DFT results

[rev-vdW-DF2] AlB2-type niobium diboride: calculated energy band gap = 0.0 eV; vs expt.: band gap = 0 eV (a metal, no gap)